Within PET-OMat (a learned potential that was trained on PBE), at its own relaxed structure and not DFT's, cubic Co2GeMn in No. 225 is found to have a formation energy of -0.25 eV/atom. Measurements on it find a formation enthalpy of -126.4 kJ/mol (powder, 298 K, high-temperature direct synthesis calorimetry).
Within AM05, cubic In3La in No. 221 is found to have a lattice constant a of 4.706 Å. As measured, In3La (Pm-3m) has a = 4.732 Å.
Within OFR2, hexagonal Ge3Zr5 in No. 193 is found to have a volume of 19.6 Å³/atom.
zircon-type O4TbV was studied in RPBE, where its isotropic shear modulus equals 45.9 GPa, its isotropic Young's modulus equals 121 GPa, its isotropic Poisson's ratio equals 0.321, its elastic constant C11 equals 198 GPa, its elastic constant C12 equals 36.5 GPa and its elastic constant C13 equals 75.3 GPa. When O4TbV (I41/amd) is measured, the C11 is 240 GPa and the C12 is 55 GPa.
monoclinic GeIn2Na2Se6 in No. 9 was studied in r²SCANh, where its formation energy equals -0.88 eV/atom.
YbTe in Fm-3m was studied in revPBE, where its bulk modulus equals 34 GPa. Experimentally, YbTe (Fm-3m) has a bulk modulus of 46 GPa (powder, high-pressure X-ray diffraction).
Within RPBE, NaCaB5O6(OH)6·5H2O in P-1 is found to have a formation energy of -1.52 eV/atom.
Within DFT (PBEsol), orthorhombic Ba2In2Se5 in No. 61 is found to have a formation energy of -1.26 eV/atom.
Within HSEsol, kyawthuite (BiO4Sb) is found to have a volume of 12.8 Å³/atom. As measured, BiO4Sb (C2/c) has a volume of 12.86 Å³/atom (293 K, diffraction).
spinel Cr2NiO4 in No. 227 was studied in HSE06+D3 (remark: D3 may have made this false), where its volume equals 10.2 Å³/atom. Measurements on Cr2NiO4 (Fd-3m) find a volume of 10.24 Å³/atom (302 K, diffraction).
rock-salt BaSe was studied in BLYP (remark: without LO-TO splitting), where its highest zone-center phonon equals 92 cm-1. When BaSe (Fm-3m) is measured, the highest zone-centre phonon is 100 cm⁻¹ (infrared reflection TO mode).
α-Ag3O4V was studied in PBE+D3, where its lattice constant a equals 9.974 Å, its lattice constant b equals 5.034 Å, its lattice constant c equals 10.166 Å and its cell angle β equals 115.38 degrees. Experimentally, Ag3O4V (C2/c) has a = 10.176, b = 4.978, c = 10.214 Å (single crystal, 100 K, single-crystal X-ray diffraction, on the paper's own axes).
Within B3LYP, rhombohedral B4C in R-3m (on the r2SCAN structure) is found to have a calculated least direct gap of 3.03 eV. Measurements on B4C (R-3m) find a band gap of 2.09 eV (boron carbide, exact stoichiometry not stated; later revised value).
tetragonal InSe2Tl (geometry: r2SCAN-rVV10) was studied in evGW0, where its calculated least direct gap equals 1.63 eV. When it is measured, the smallest direct gap is 1.36 eV (TlSe type, single crystal, forbidden direct transition, extrapolated to zero pressure, optical absorption).
Within r²SCAN+D3, monoclinic Br2LaS2Sb in No. 14 is found to have a formation energy of -1.53 eV/atom.
Cu2Mg Laves phase was studied in BLYP, where its lattice constant a equals 7.132 Å. As measured, Cu2Mg (Fd-3m) has a = 7.08 Å (C15).